With PBEsol, we obtain for wurtzite GaN co-doped with Ca (25% of cation sites) and Ta (12.5% of cation sites) (fully relaxed, one Ga30Ca12Ta6N48 SQS, lowest unconstrained polarization switching pathway found for 48 f.u.) (remark: not checked against measurements) a switching barrier E_b of 52.5 meV per formula unit.

With PBEsol, we obtain for Mg at the Σ3 (112)[1-10] symmetric tilt grain boundary in fcc Cu (1.6 solute atoms per nm²) (remark: the same calculation in r2SCAN missed its lab check) a segregation energy at the most favorable segregation site, referenced to the lowest-energy bulk Cu site (negative means segregation is favorable) of -0.32 eV.

With rev-vdW-DF2, we obtain for the bond-breaking step MoO2Cl2* → MoOCl2* + O* on oxygen-precovered molybdenum (321), 10.8 O nm⁻² (periodic surface cell of 1.11 square nanometres) (remark: the barrier may be far too high, as the path may not begin at the reactant's lowest pose; the saddle has no imaginary mode on a rigid slab; the layer rearranges into a higher form than its reference, and a lower one may exist; an earlier saddle may be higher) a Mo-O separation at the saddle point for the dissociating bond of 3.22 angstrom, a Bader charge on the adsorbate in the transition state (net) of -2.19 e and a ZPVE correction to the forward barrier height of -0.01 eV.

Calculations on the gas-phase reaction CHF3 → CF2 + HF with ωB97M-V//PBE0-D3(BJ) (remark: this method missed its lab check on main-group barriers) yield a ΔH‡ at 298 K for one step of 297.9 kJ mol⁻¹.

With r2SCAN on HSE06 geometries, we obtain for a defect pair of a nitrogen-for-carbon substitution and a silicon vacancy defect (N_C–Vac_Si) in 4H-silicon carbide (4H polytype, charge -1, spin 1, on the hexagonal site of C and the quasi-cubic site of Si, about Cs symmetry, nucleus: N with 3 Si at 1.76 to 1.77 Å, part of the defect, 3.46 Å from the atom with the most spin) a ¹⁴N nuclear quadrupole coupling constant of -2.61 MHz and a local spin population from Voronoi analysis of 0.002 electrons.

With optB88-vdW//rev-vdW-DF2, we obtain for cyclo-CH2CH2CH2CH2CH2CH2CH2CH2 adsorbed on Ir(111) (remark: the same calculation in rev-vdW-DF2 missed its lab check on binding energies) a G_ads (harmonic), 10 Pa, 200 °C of 0.26 eV, a G_ads (harmonic), 10 Pa, 300 °C of 0.52 eV and a G_ads (harmonic), 10 Pa, 400 °C of 0.77 eV.

Calculations on wurtzite GaN with Ca on 16.7% of the cation sites and Ge on 16.7% of the cation sites (stress-free, one quasi-random Ga32Ca8Ge8N48 cell) with LDA (remark: not checked against measurements) yield a static dielectric tensor component ε_11 = ε_22 at constant strain (3 ∥ c) of 10.96 and an ε_33^S (static) of 11.92.

With PBEsol, we obtain for nickel monoaluminide(210) (space group Pm-3m) (unreconstructed vicinal with (110) terraces, minimum-energy edge termination in PBEsol with chemical potentials halfway between their limits, least coordinated site 8-coordinate Al, 0.5 extra Al per repeat compared with bulk and terraces) (remark: not checked against measurements) a work function Φ of 4.37 eV. As measured, NiAl (Pm-3m) has a work function of 4.8 eV (single crystal, (110) face).

Calculations on polar dissociation of C2F6(g) to CF3⁺ + CF3⁻ by electron collision (parent molecule: hexafluoroethane) with CCSD(T)//ωB97X-D3(BJ) (remark: not checked against measurements) yield a thermodynamic energy threshold E_thr at 0 K of 11.46 eV.

With PBEsol, we obtain for Si-substituted Pca2₁ Hf0.5Zr0.5O2, 6.25% of cation sites (fully relaxed, one Hf15Zr15Si2O64 special quasirandom structure (SQS), single-domain, x_1 along the long axis and x_3 along P, with P referenced to fluorite) (remark: not checked against measurements) an elastic stiffness constant C11 of 291 GPa, an elastic stiffness constant C22 of 351 GPa, an elastic stiffness constant C33 of 361 GPa, an elastic stiffness constant C23 of 119 GPa, an elastic stiffness constant C13 of 88 GPa and an elastic stiffness constant C12 of 111 GPa.

Calculations on a substrate-free ZrO2 film with a thickness of 5 cation layers, cut parallel to the (111) plane of the polar Pca21 crystal (polar axis: c, adsorbed H2O: 1 per face, cell area: 46 Å²) with r2SCAN+rVV10 (remark: not checked against measurements; it may have no barrier to the lower form; only metastable) yield an average length of the bond from OH to its 1 coordinating metal ion at the positive polar termination of 2.04 angstrom, a mean Bader charge of OH ligands bound to 1 cation on the face at the positive end of the polarization of -0.67 e, an average M–OH distance for OH bridging 2 metal centers on the P+ side of 2.18 angstrom and a mean net charge from Bader analysis of OH with 2 cation neighbours on the polarisation's positive face of -0.70 e.

Calculations on an O atom (bonded to 4 In; 2.59 Å from the defect) at interstitial H (charge -1; as H on metal; nearest metals In at 1.8 Å, In at 2.0 Å, In at 2.5 Å, In at 3.3 Å and In at 3.7 Å) in glassy In2O3 with LAK on r2SCAN geometries (remark: such values missed their lab check; a learned potential made the glass; usually not the lowest form at this charge) yield a ¹⁷O QCC (C_Q) of -1.98 MHz.

Calculations on anatase TiO2 with 1 Y for Ti and 1 Ta for Ti in 16 formula units (lowest arrangement found, stress-free, space group P1, the ideal anatase cell's axes a ≤ b) with r2SCAN+rVV10 (remark: this method missed its lab check; the cell is polar, so this may be a frozen ferroelectric's response) yield an a-axis soft-mode frequency of 248 cm⁻¹, a soft-mode frequency (E ∥ b) of 243 cm⁻¹, a soft phonon frequency for polarization along c of 315 cm⁻¹, a proportion of the ionic dielectric response along a arising from the soft phonon of 0.43, a Δε_soft/ε_ion along b of 0.38 and a relative weight of the soft mode in the phonon part of the permittivity (E ∥ c) of 0.20.

Calculations on amorphous TiSi with one Ti atom replaced by Cu (averaged over sites) with PBEsol on r2SCAN geometries (remark: not checked against measurements; a learned potential made the glass; some hops differ from the host atom's; sites were chosen for an easy hop of the host's atom) yield an E_bind to an adjacent Ti vacancy (> 0 for attraction) of -0.11 eV.

Calculations on the reaction Rh(acac)3* → Rh(CH3C(O)CHC(CH2)O)(acac)2* + H* on Rh(111) precovered with 10.2 Si per nm² (1.57 nm² cell, acac: acetylacetonate) with r2SCAN+rVV10//rev-vdW-DF2 (remark: the same calculation in rev-vdW-DF2 missed its lab check on clean surfaces' barriers; the barrier may be too high, as the path starts above the reactants' lowest state; the surface itself rearranges; the slab's lower magnetic state isn't used) yield an activation barrier relative to the adsorbed reactant of 0.84 eV, a TS energy vs. gas-phase reactant of -1.79 eV and a transition-state destabilisation relative to the clean surface, both energies referenced to the gas (positive = less stable) of 1.16 eV.

With DD-RSH-CAM, we obtain for a strontium-for-hafnium substitution (Sr_Hf) in hafnium oxide (space group Pca2_1) a minimum Sr–O interatomic distance in charge state +2 of 2.37 angstrom, a Sr displacement from the ideal lattice site, charge state +2 of 0.56 angstrom, a minimum Sr–O interatomic distance in charge state -1 of 2.31 angstrom, a Sr displacement from the ideal lattice site, charge state -1 of 0.14 angstrom, a minimum Sr–O interatomic distance in charge state -2 of 2.24 angstrom and a Sr displacement from the ideal lattice site, charge state -2 of 0.11 angstrom.

Calculations on polar orthorhombic (Pca21) ZrO2 with Gd on 3.12% of the cation sites and F on 1.56% of the anion sites (stress-free, one quasi-random Zr31GdO63F cell) with PBEsol (remark: not checked against measurements) yield a mean high-frequency relative permittivity of 5.45.

With PBE0-D3(BJ)//ωB97X-D3(BJ), we obtain for the gas-phase dissociation tBuCHO → (CH3)2CCHO + CH3 (parent molecule: 2,2-dimethylpropanal) (remark: not checked against measurements) a D_0 of 2.96 eV.

With HSE06 ΔSCF, we obtain for an O atom (bonded to 1 H at 0.97 Å, 1 Zn at 1.99 Å and 2 Hf at 2.23 to 2.75 Å; bonded to the added H; 0.1 Å into the amorphous InGaZn4O7 from the interface) at an O vacancy with added 2 H (charge +2; 0.1 Å into the amorphous InGaZn4O7 from the interface) in a stack of amorphous HfO2 on amorphous InGaZn4O7 (remark: atoms' shifts narrowly missed their lab check; one small model of the interface; includes a wider rearrangement of the stack) a change in the same atom's O 1s binding energy on introducing the defect of 2.30 eV.

With scalar-relativistic CCSD(T), we obtain for a pair of neutral P and W atoms in vacuum (lowest-energy state found, with respect to the isolated atoms) (remark: not checked against measurements; lacks spin-orbit coupling, which matters here) a pair potential V(r) at r = 0.9 Å of 193.7 eV, a pair potential V(r) at r = 1 Å of 121.6 eV, a pair potential V(r) at r = 1.2 Å of 49.08 eV, a pair potential V(r) at r = 1.3 Å of 30.63 eV, a pair potential V(r) at r = 1.4 Å of 18.56 eV and a pair potential V(r) at r = 1.5 Å of 9.977 eV.

With transition-state theory on optB88-vdW//r2SCAN+rVV10, we obtain for the reaction [CHO2]* + MoO2Cl2 → Cl* + [CHO2]MoO2Cl* at a full inhibitor layer of HCOOH (bound by HCOOH → CHO2* + ½ H2; 5.6 per nm²) on clean TiN(100) surface (at a gas pressure of 10 Pa, in a 1.78 nm² simulation cell) (remark: not checked against measurements; from a constrained structure, not a true saddle; in the adsorbed product the ligand only bridges to the surface; the constraint may raise the top; with estimated vibrations) a log10 of the reverse rate constant in s⁻¹ at 400 °C of 8.5.

With r2SCAN+rVV10, we obtain for a surface Si atom (bonded to 3 N, and to C of the adsorbate; 1.2 Å below the adsorbate-free surface's top heavy atom) beside reacted AlMe2(OiPr) (split into C4H10AlFO (with F from the slab, on F) and CH3 (on Si)) on β-Si3N4(0001) with 6.0 F and 6.0 NH per nm² (adsorbed at a surface density of 0.67 × 10¹⁴ per cm²) (remark: other products may be lower) a smallest bonded Si–N distance of 1.71 angstrom, a largest bond length d(Si–N) of 1.75 angstrom and a distance from surface Si to the bonded C atom of the adsorbate of 1.85 angstrom.

Calculations on platinum (space group Fm-3m) (fully relaxed (001)[100] shear deformation) with PBEsol (remark: sensitive to the electronic smearing) yield a shear stress (true) at 6.6% applied shear strain of 2.47 GPa, a shear stress (true) at 7% applied shear strain of 2.39 GPa and a shear stress (true) at 10.5% applied shear strain of 0.68 GPa.

Calculations on an O atom (of a hydroxyl; neighbours Ga at 2.02 Å (which has 5 O), Zn at 2.07 Å (5 O), In at 2.23 Å (5 O); H at 0.974 Å; 0.97 Å from the defect) at interstitial H (charge +1; as a hydroxyl; nearest metals Zn at 2.6 Å, Ga at 2.7 Å, In at 2.7 Å, Zn at 2.7 Å and Zn at 2.8 Å) in InGaZnO4 quenched into the amorphous state at 270 K ps⁻¹ (broadened by 1 eV, energy scale aligned to the experimental peak of ZnO) with LAK with a full core hole on r2SCAN geometries (remark: not checked against measurements; a learned potential made the glass) yield a maximum cross-section σ_max of the 1st of 3 O K-edge absorption peaks of 1.19 Mb, a X-ray absorption cross-section σ at the 2nd of 3 O K-edge peaks of 1.06 Mb and an oxygen K-edge X-ray absorption cross section at peak 3 of 3 of 0.40 Mb.